{"formula": "wurtzite indium(III) phosphide", "sg": "P63mc", "case": "(10-10) face, thickness t = 14.5 Å", "experiment": "InP (P63mc): band gap = 1.42 eV (nanostructure, 300 K, photoluminescence)", "xc": "HSE03", "calculated minimum direct energy gap [eV]": 1.403}
{"formula": "GaS", "sg": "R-3m", "case": "sheet, 4 layers", "experiment": "GaS (3-layer polytype, R-3m): band gap = 2.55 eV (film, room-temperature photoluminescence)", "xc": "HSE06 hybrid DFT", "calculated minimum direct energy gap [eV]": 2.645}
{"formula": "wurtzite cadmium telluride", "sg": "P63mc", "case": "(11-20) face, thickness t = 11.7 Å", "experiment": "CdTe (P63mc): band gap = 1.47 eV (film, UV-Vis absorption)", "xc": "PBE0@PBE", "calculated minimum direct energy gap [eV]": 2.746}
{"formula": "calcium zinc arsenide (CaZn2As2)", "sg": "P-3m1", "case": "(10-11) face, thickness t = 9.7 Å", "xc": "PW91", "calculated minimum direct energy gap [eV]": 0.963}
{"formula": "thallium gallium sulfide (TlGaS2)", "sg": "P3m1", "case": "nanosheet, 2L", "experiment": "bulk TlGaS2 (monoclinic, C2/c): smallest direct gap = 2.62 eV (single crystal, low temperature, exciton peak plus estimated exciton binding energy, exciton absorption)", "xc": "HSE06@PBE", "calculated minimum direct energy gap [eV]": 1.192}
{"formula": "InAlAsSb", "sg": "R3m", "case": "(11-20) surface, 6.5 Å film", "xc": "GGA-PBE", "calculated minimum direct energy gap [eV]": 0.335}
{"formula": "SrMgSeTe", "sg": "R3m", "case": "(11-20) surface, 4.3 Å film", "xc": "GLLB-SC", "calculated minimum direct energy gap [eV]": 4.668}
{"formula": "dibarium silicide (Ba2Si)", "sg": "Fm-3m", "xc": "HSE06 hybrid DFT", "calculated minimum direct energy gap [eV]": 0.403}
{"formula": "bismuth arsenide (BiAs)", "sg": "C2/m", "case": "(100) face, thickness t = 3.6 Å", "xc": "vdW-DF-cx", "remark": "doubtful: the gap is so narrow that the bands may be crossed or inverted", "calculated minimum direct energy gap [eV]": 0.072}
{"formula": "indium gallium aluminum arsenide (In2GaAl2As5)", "sg": "R3m", "case": "(11-20) face, thickness t = 4.1 Å", "xc": "AM05", "calculated minimum direct energy gap [eV]": 1.917}
{"formula": "stishovite (silicon dioxide)", "case": "(100) face, thickness t = 10.6 Å", "experiment": "bulk SiO2 (P42/mnm): optical gap = 8.75 eV (single crystal, 290 K, optical absorption threshold)", "xc": "HSE06@PBE", "calculated minimum direct energy gap [eV]": 6.545}
{"formula": "Na2Au2TeSe", "sg": "Amm2", "case": "(010) face, thickness t = 4.7 Å", "xc": "GGA-PBE", "calculated minimum direct energy gap [eV]": 0.672}
{"formula": "CdZnO2", "sg": "P3m1", "case": "(11-20) surface, 8.4 Å film", "xc": "HSE03", "calculated minimum direct energy gap [eV]": 1.927}
{"formula": "tungsten molybdenum telluride (WMoTe4)", "sg": "Pmmn", "case": "nanosheet, 4L", "xc": "HSE06@PBE", "calculated minimum direct energy gap [eV]": 1.365}
{"formula": "ZrHfO4", "sg": "I-4m2", "xc": "HSE06 hybrid DFT", "calculated minimum direct energy gap [eV]": 5.944}
{"formula": "In3P2As", "sg": "P3m1", "xc": "PBE+D3(BJ)", "calculated minimum direct energy gap [eV]": 0.307}